Calculated properties

## Eu3S4 [I-43d, No. 220]
BEEF-vdW results
V/N: 23 Å3/atom
experimental value: volume 20.52 Å³/atom (diffraction)